{"compound": "AgBiP2Se6", "space_group": "R-3, No. 148", "method": "DFT-PBEsol", "lattice constant a [Å]": 6.604, "lattice constant c [Å]": 40.013, "experimental value": "a = 6.644, c = 39.636 Å (powder X-ray diffraction)"}